First-principles data

According to AM05, L11-ordered AuCu has a density of states within about 0.2 eV of the Fermi level of 0.306 states/eV per atom, a mean Fermi velocity of 11.22 10⁵ m/s, a Drude plasma energy (mean over directions) of 8.607 eV, a Drude plasma energy (in the basal plane) of 8.672 eV, a Drude plasma energy (along c) of 8.478 eV and a resistivity times mean free path, ρλ (mean over directions) of 7.738 10⁻¹⁶ Ω m².
According to MS2, monoclinic RuAl<sub>5</sub> (P2/m) has a density of states within about 0.2 eV of the Fermi level of 0.386 states/eV per atom.
At the DFT (LDA) level, HfZr3N2 (Amm2) shows a density of states within about 0.2 eV of the Fermi level of 0.505 states/eV per atom.
According to DFT (PBEsol), W3Ag (Pm-3m) has a density of states within about 0.2 eV of the Fermi level of 0.556 states/eV per atom, a mean Fermi velocity of 6.336 10⁵ m/s, a Drude plasma energy (mean over directions) of 6.471 eV and a resistivity times mean free path, ρλ (mean over directions) of 8.165 10⁻¹⁶ Ω m².
At the HSE12s level, tetragonal HfPt<sub>5</sub>Al (P4/mmm) shows a density of states within about 0.2 eV of the Fermi level of 0.213 states/eV per atom.
According to rev-vdW-DF2, rhombohedral NbBSe (R-3m) has a density of states within about 0.2 eV of the Fermi level of 0.237 states/eV per atom.
According to DFT (r2SCAN), trigonal AgLiCdO<sub>2</sub> (P3m1) (at the lattice parameters of NaLiCdO<sub>2</sub>) has a density of states within about 0.2 eV of the Fermi level of 0.386 states/eV per atom.
According to DFT (r2SCAN), cubic La<sub>6</sub>LuScO<sub>2</sub> (Fm-3m) (-1% biaxial strain parallel to (001)) has a density of states within about 0.2 eV of the Fermi level of 0.822 states/eV per atom, an energy relative to the unstrained cell of 1.687 meV/atom and a mean in-plane stress, positive in tension of -0.995 GPa.
According to hybrid DFT (HSE06), hexagonal LaZnSi (P6<sub>3</sub>/mmc) has a density of states within about 0.2 eV of the Fermi level of 0.535 states/eV per atom, a shear modulus (Hill average) of 62.46 GPa, a Young's modulus (Hill average) of 148.6 GPa, an elastic constant C11 of 179.6 GPa, an elastic constant C12 of 40.37 GPa and an elastic constant C13 of 40.80 GPa.
According to hybrid DFT (HSE06), cubic Sc<sub>2</sub>NiAg (Fm-3m) has a density of states within about 0.2 eV of the Fermi level of 0.619 states/eV per atom and a mean Fermi velocity of 6.131 10⁵ m/s.
According to PBEsol+D3(BJ), orthorhombic Ba<sub>2</sub>ZnGe (Amm2) (at the lattice parameters of Ba<sub>2</sub>SnGe) has a density of states within about 0.2 eV of the Fermi level of 0.901 states/eV per atom and a mean Fermi velocity of 2.132 10⁵ m/s.
According to DFT (PBEsol), tetragonal YRu<sub>2</sub>SiP (I4mm) (at the lattice parameters of YFe<sub>2</sub>SiP) has a density of states within about 0.2 eV of the Fermi level of 0.422 states/eV per atom.
According to r2SCAN-L, orthorhombic MgCuAl (Imma) has a density of states within about 0.2 eV of the Fermi level of 0.233 states/eV per atom.
According to r2SCAN-L, WVS3Se (P3m1, #156) (+1% biaxial strain in the (0001) plane) has a density of states within about 0.2 eV of the Fermi level of 0.272 states/eV per atom, a spin polarisation near the Fermi level of -72.10 % and a largest spin moment on one atom of 0.918 μB.
According to HSE12s, Ta2NbAsB2 (Amm2) (on the lattice of Ta2NbAsP2) has a density of states within about 0.2 eV of the Fermi level of 0.535 states/eV per atom.
According to PBEsol+SOC, rhombohedral PtNi (R-3m) has a density of states within about 0.2 eV of the Fermi level of 1.518 states/eV per atom, a largest spin moment on one atom of 0.750 μB and a largest orbital moment on one atom, in size of 0.054 μB. Experiment gives Ni0.5Pt0.5 (alloy, Fm-3m) an ordered moment of 0.28 μB (for Ni, magnetic diffuse neutron scattering).
According to DFT (LDA), Pt2AuLi3 (P4/mmm) (at 3 GPa) has a density of states within about 0.2 eV of the Fermi level of 0.316 states/eV per atom.
According to mBEEF, orthorhombic Hf<sub>3</sub>InN (Pmmm) has a density of states within about 0.2 eV of the Fermi level of 0.612 states/eV per atom.
According to DFT (PBEsol), hexagonal WRh<sub>5</sub> (P-62m) has a density of states within about 0.2 eV of the Fermi level of 1.081 states/eV per atom, a shear modulus (Hill average) of 141.3 GPa, a Young's modulus (Hill average) of 368.2 GPa, an elastic constant C11 of 515.5 GPa, an elastic constant C12 of 210.9 GPa and an elastic constant C13 of 193.6 GPa.
According to HISS, trigonal CV<sub>2</sub> (P-3m1) has a density of states within about 0.2 eV of the Fermi level of 0.283 states/eV per atom.
At the DFT (LDA) level, rhombohedral vanadium diboride (VB<sub>2</sub>) (R-3m) shows a density of states within about 0.2 eV of the Fermi level of 0.487 states/eV per atom and a mean Fermi velocity of 4.304 10⁵ m/s.
According to PBEsol+SOC, orthorhombic TiIr<sub>5</sub> (Cmmm) has a density of states within about 0.2 eV of the Fermi level of 0.842 states/eV per atom.
At the DFT (LDA) level, tetragonal SrRhFeB<sub>2</sub> (I-4m2) shows a density of states within about 0.2 eV of the Fermi level of 0.658 states/eV per atom.
At the DFT (r2SCAN) level, cubic CaMgZnAl (F-43m) (at 4.5 gigapascals) shows a density of states within about 0.2 eV of the Fermi level of 0.263 states/eV per atom and a mean Fermi velocity of 10.18 10⁵ m/s.